Calculated properties

Compound	Symmetry	Case	Theory	Remark	Cell volume per atom [Å^3/atom]	measured
hafnium tantalum tungsten carbide (Hf₂TaWC₄)	I4/mmm	-	PET-OMat-S (machine-learned potential)	-	11.6	-
intermetallic MnAl	Pm3̄m	-	HSE06 hybrid DFT	-	14.9	-
cesium iodide (CsI₂)	C2/m	-	r2SCAN+D3(BJ)-ATM+SOC	-	53.4	-
intermetallic Mn₃Pt₂	P4/mmm	uniaxial strain ∥ [100]: +1%	PET-OMat-S (machine-learned potential)	not the ground state	14.6	-
strontium gold germanide (Sr₂Au₃Ge)	R3̄m	-	HISS	-	22.9	-
Ag₂PbTiS₂Se₂	C2	-	PET-MAD-S 1.6 (machine-learned potential)	-	24.6	-
MgBiO3	R-3	-1% biaxial strain in the (10-10) plane	MACE-MPA-0 (machine-learned potential)	-	13.8	-
tin germanide (SnGe₅)	Cm	-	MACE-MPA-0 (machine-learned potential)	-	25.2	-
LiZnPSe₄	I4̄	-	r2SCAN meta-GGA	-	24.9	-
palladium telluride (Pd₄Te)	P4̄2₁c	-	r2SCAN+SOC	-	17.2	-
nickel aluminum germanide (NiAl₄Ge)	P4/mmm	-	PET-OMat-S (machine-learned potential)	-	17.0	-
indium antimonide (In₂Sb)	P6₃/mmc	-	TM	-	25.7	-
ZrCuAl	Imma	-	SevenNet-l3i5 (machine-learned potential)	-	16.4	-
Sc4GaN5	I4/m	-	HSE06 hybrid DFT	-	11.0	-
lutetium tungsten nitride (LuWN₃)	P2₁/m	-	PET-MAD-S 1.6 (machine-learned potential)	-	14.6	-
intermetallic ScPt₂Sn	I4/mmm	-	r2SCAN+SOC	-	17.7	ScPt2Sn (Fm-3m): volume = 17.28 Å³/atom (diffraction)
LaPtAl4Ge2	R-3m	-	HSE12	-	20.4	-
BaSr₂Tl₃S₃Cl₃	Cm	ε_biax = +1% in the (001) plane	DFT (PBEsol)	-	31.2	-
Au₂HgGeTe₄	I4̄2m	uniaxial strain ∥ [100]: -1%	DFT (PBEsol)	-	30.9	-
magnesium cadmium zinc sulfide (MgCdZn₂S₄)	I4̄2m	-	BLYP	-	23.2	-
HgBiOSe	C2	-	DFT-LDA	-	20.9	-
La₂CN₂O₂	P3̄m1	-	SevenNet-0 (machine-learned potential)	-	16.8	-
calcium tantalum oxide (CaTaO₃)	Imma	-	GAM	-	12.7	-
Pb₄Hg₃S₆Se	R3m	under an applied pressure of 1 GPa	PET-OMat-S (machine-learned potential)	-	31.6	-